Simulation summary

* Hf2Mo4CN5 (C2): hybrid DFT (HSE06) average DOS within approximately ±0.4 eV of the Fermi level 0.294 states/eV per atom
* VCr (Cmmm), (010) surface, 10.4 Å film: DFT (r2SCAN) γ_surf 3.0 J/m²
* rock-salt NbC (Fm-3m), B substituting for C, 1 in 16: DFT (PBEsol) unit cell dimension a 4.456 angstrom, average distance from the dopant site to its 6 nearest neighbors 2.251 angstrom, relative change in volume per atom 0.515 %
* (100)-oriented RhCu3 surface (No. 139), thickness t = 7.3 Å: DFT (PBEsol) γ_surf 2.1 J/m²
* Hg3Zn5S6Se2 (No. 156), neutral Se monovacancy (V_Se) (site 1 of 2), 48-atom supercell, elemental reference states: DFT (r2SCAN) defect formation energy 0.6 eV
* (10-11)-oriented TaNiSi surface (No. 166), thickness t = 13.2 Å: HSEsol (remark: doubtful: it includes the strain energy of another functional's geometry) γ_surf 2.6 J/m²
* Fe2Pt2PdNi2 (No. 12): DFT (r2SCAN) cell volume per atom 13 Å^3/atom
* wolframite-type FeVO4 (P2/c): HISS (remark: not the ground state) total magnetic moment per atom 0.8 Bohr magnetons per atom
* tetragonal lanthanum vanadate (No. 141): hybrid DFT (HSE06) unit cell dimension a 7.465 angstrom, cell length c 6.511 angstrom; vs experiment: a = 7.457, c = 6.548 Å (powder)
* MgMoO4 (C2/c), sheet, 1 layer: r²SCAN+D3(BJ)-ATM conduction band minimum below the vacuum level 4.7 eV
* Sc4IrBi2 (I4/mcm): DFT (PBEsol) computed energy gap 0.0 eV
* SnGe2 (I41/amd), (001) surface, 13.5 Å film, hydrogen-capped: DFT (r2SCAN) surface formation energy with respect to the bulk and H2 molecules 0.502 J/m²
* Ru4Al3B2 (No. 123), neutral B monovacancy (V_B), 36-atom supercell, elemental reference states: DFT (r2SCAN) defect formation energy 1.7 eV
* ordered Ge0.875Si0.125 (No. 6), neutral Ge monovacancy (V_Ge) (site 12 of 14), 64-atom supercell: DFT (r2SCAN) average outward breathing displacement of the defect's nearest neighbours -0.576 angstrom, maximum displacement of a host atom from its unrelaxed position 2.061 angstrom
* YHf2Rh3 (No. 123), neutral Y monovacancy (V_Y), 24-atom supercell, elemental reference states: hybrid DFT (HSE06) (remark: doubtful: it includes the strain energy of another functional's geometry) defect formation energy 2.5 eV
* GaAl3Sb2As2 (Amm2): hybrid DFT (HSE06) direction-averaged hole mass mh (harmonic mean) 0.186 m_e, G_VRH 38.28 GPa, Hill-averaged Young's modulus 95.69 GPa, ν_VRH 0.250, HV (empirical estimate) 5.780 GPa, longitudinal sound speed in the polycrystalline material 5.140 km/s
* MnGe2Cl6 (No. 12), neutral H at an interstitial site (H_i), 27-atom supercell: hybrid DFT (HSE06) computed width of the largest electronic gap close to EF 3.199 eV, computed occupied-unoccupied gap 3.199 eV, total spin magnetic moment of the cell 14 μ_B, maximum local spin moment 4.559 μ_B
* TiWNi2Si2 (No. 11), Al substitutional on Ni (Al_Ni) (site 2 of 2), 1/8 substitution: DFT (PBEsol) substitution energy 1.1 eV
* Heusler TiCo2Al (No. 225), W substitutional on Ti (W_Ti), 1/8 substitution: PBEsol+DMFT largest long-lived d-shell local moment in the paramagnetic state 0.445 μ_B, maximum equal-time d-shell moment 1.582 μ_B
* La2RuRh3Si2P2 (No. 5): MACE-MPA-0 (machine-learned potential) enthalpy of formation -1.1 eV/atom
* NbW2CrN2 (No. 99): DFT (PBEsol) unit cell dimension a 3.036 angstrom, cell length c 7.615 angstrom, crystallographic density Dx 12.79 g cm⁻³, mean nearest-neighbor separation 2.081 angstrom, average W nearest-neighbor distance 2.075 angstrom
* TlFeBr3 (No. 62): optPBE-vdW maximum local spin moment 3.448 μ_B
* SrTi2O5 (C2), neutral Ti vacancy (site 3 of 3), 48-atom cell: BEEF-vdW (remark: doubtful: the moment doesn't fit the electron count, so bands are partly filled on this k-mesh) total spin magnetic moment of the cell 0.986 μ_B, maximum local spin moment 0.589 μ_B
* CsCl-type RhIn: optB88-vdW average DOS within approximately ±0.4 eV of the Fermi level 0.555 states/eV per atom